DFT results

| Formula | Symmetry | Case | Method | Remark | Result | experimental value |
|---|---|---|---|---|---|---|
| Ti3Cu2O | P4132 | neutral Ti vacancy, 24-atom cell, from the pure elements | LDA | doubtful: it includes the strain energy of another functional's geometry | formation enthalpy 2.26 eV | - |
| Ag2ZnIn2S5 | Cm, No. 8 | (010) slab, 6.0 Å film | PBEsol+D3 | doubtful: it includes the strain energy of another functional's geometry | specific surface energy 0.78 J/m² | - |
| Bi5Sb7 | Cm, No. 8 | (010) slab, 19.9 Å film | PBEsol+D3(BJ) | - | ionisation energy 4.42 eV | - |
| Sc3Au2CuZn3 | P-62m | (10-10) surface, 12.2 Å film | PET-OMat-S (machine-learned potential) | - | specific surface energy 1.41 J/m² | - |
| Zr2BN | Cmcm, No. 63 | (001) slab, 9.5 Å film | HSE06 | - | work function 3.14 eV | - |
| Ta3MoAs4P4 | Cm | neutral As vacancy (site 2 of 4), 36-atom cell | HSE06 | - | electronic density of states near the Fermi level (within about 0.4 eV) 0.140 states/eV per atom | - |
| Al2Se5 | C2/m, No. 12 | - | r²SCAN+D3(BJ) | - | unit-cell edge length a 12.76 angstrom; unit-cell parameter b 3.774 angstrom; cell length c 9.011 angstrom | - |
| dolerophanite (Cu2SO5) | - | - | r²SCAN | - | average volume per atom 12.0 A^3/atom | volume = 11.94 Å³/atom (diffraction) |
| Ba2In2Bi2P | C2/m, No. 12 | (010) slab, 4.3 Å film | r²SCAN | - | work function 3.37 eV | - |
| Ba2AuP | R3m, No. 160 | substitutional As on the P site, 1 in 7 | r²SCAN | - | unit-cell edge length a 4.644 angstrom; cell length c 23.82 angstrom; average nearest-neighbor distance at the 6-coordinate dopant site 3.228 angstrom; relative change in volume per atom 0.524 % | - |
| Mg2PbMnO6 | R3, No. 146 | substitutional In on the Mg site (site 1 of 2), 1 in 8 | r²SCAN | - | substitution energy 2.71 eV | - |
| grattarolaite (Fe3PO7) | R3m, No. 160 | substitutional F on the O site (3-fold site), 7.14% F | PBEsol | not the ground state | unit-cell edge length a 7.928 angstrom; cell length c 7.058 angstrom; average nearest-neighbor distance at the 3-coordinate dopant site 2.094 angstrom; relative change in volume per atom -1.816 % | - |